DFT results

[MACE-MPA-0 (machine-learned potential)] KGdSn2O6 [P4/mmm, tetragonal]: volume per atom = 14 Å3/atom
[LAK] ZnAl [R-3m, rhombohedral]: volume per atom = 16 Å3/atom
[DFT-r2SCAN] ordered TiSi0.5Ge0.5 [C2/m, monoclinic], +1% biaxial strain in the (001) plane: volume per atom = 15 Å3/atom
[DFT-PBEsol] GaAl6PAs6 [Imm2]: volume per atom = 23 Å3/atom
[DFT-PBEsol] RhSn [P213, cubic], -1% uniaxial strain along [110] (remark: doubtful: the pseudopotential, basis or grid may have caused an error): volume per atom = 18 Å3/atom [measured: unstrained RhSn (P213): volume = 16.92 Å³/atom (diffraction)]
[DFT-PBEsol] ordered Cd0.6Zn0.4S0.6Se0.4 [R3m, rhombohedral], -3% uniaxial strain along [1-100]: volume per atom = 24 Å3/atom
[MACE-MPA-0 (machine-learned potential)] YLuSi2O7 [C2/m, monoclinic]: volume per atom = 13 Å3/atom
[GFN1-xTB (tight binding)] ordered Ga0.5Al0.5P [P-4m2, tetragonal]: volume per atom = 22 Å3/atom
[DFT (LDA)] anti-La2O3-type Mg3Sb2, -2.25% biaxial strain in the (0001) plane: volume per atom = 24 Å3/atom [measured: unstrained Mg3Sb2 (P-3m1): volume = 26.18 Å³/atom (diffraction)]
[DFT-PBEsol] LiNiO2 [C2/m, monoclinic], +4.5% biaxial strain in the (100) plane: volume per atom = 9 Å3/atom
[PET-OMAD-S (machine-learned potential)] scheelite SrWO4, at 2 GPa: volume per atom = 14 Å3/atom
[DFT-PBE] TiGeSi [P2], at 4 GPa: volume per atom = 15 Å3/atom
[PET-OMat-S (machine-learned potential)] LaFeCrO4 [R3m, rhombohedral]: volume per atom = 14 Å3/atom
[PET-OMat-S (machine-learned potential)] BaAg5 [P6/mmm, hexagonal], -1.6% biaxial strain in the (0001) plane: volume per atom = 23 Å3/atom [measured: unstrained BaAg5 (P6/mmm): volume = 22.42 Å³/atom (diffraction)]
[PBE+D3(BJ)] TaSe2 [P63/mmc, hexagonal], at 2 GPa: volume per atom = 21 Å3/atom [measured: TaSe2 (P63/mmc) at ambient pressure: volume = 21.58 Å³/atom (diffraction)]
[MACE-MPA-0 (machine-learned potential)] Zr2VRu3Si3 [Amm2, orthorhombic]: volume per atom = 15 Å3/atom
[DFT-PBEsol] cubic CaTiO3 [Pm-3m]: volume per atom = 11 Å3/atom [measured: CaTiO3 (Pnma): volume = 11.18 Å³/atom (298 K, diffraction)]
[DFT-PBE] HfNbTi2Si4 [Pmm2, orthorhombic]: volume per atom = 16 Å3/atom
[PET-MAD-S 1.6+D3(BJ) (machine-learned potential)] CaF2 [P42/mnm, tetragonal], +3.6% biaxial strain in the (001) plane: volume per atom = 16 Å3/atom [measured: unstrained CaF2 (Fm-3m): volume = 13.58 Å³/atom (diffraction)]
[DFT-PBEsol] MgAl [R-3m, rhombohedral], +0.5% uniaxial strain along [1-100]: volume per atom = 19 Å3/atom
[DFT-PBE] Cs2BiVO4 [C2]: volume per atom = 25 Å3/atom
[DFT-PBEsol] rocksalt RbF [Fm-3m, cubic]: volume per atom = 22 Å3/atom [measured: volume = 22.43 Å³/atom (diffraction)]
[r²SCAN+D4] ordered InTe0.5Se0.5 [P63mc, hexagonal]: volume per atom = 33 Å3/atom
[SCAN] CuSn4 [Ccce, orthorhombic], -3% uniaxial strain along [010]: volume per atom = 23 Å3/atom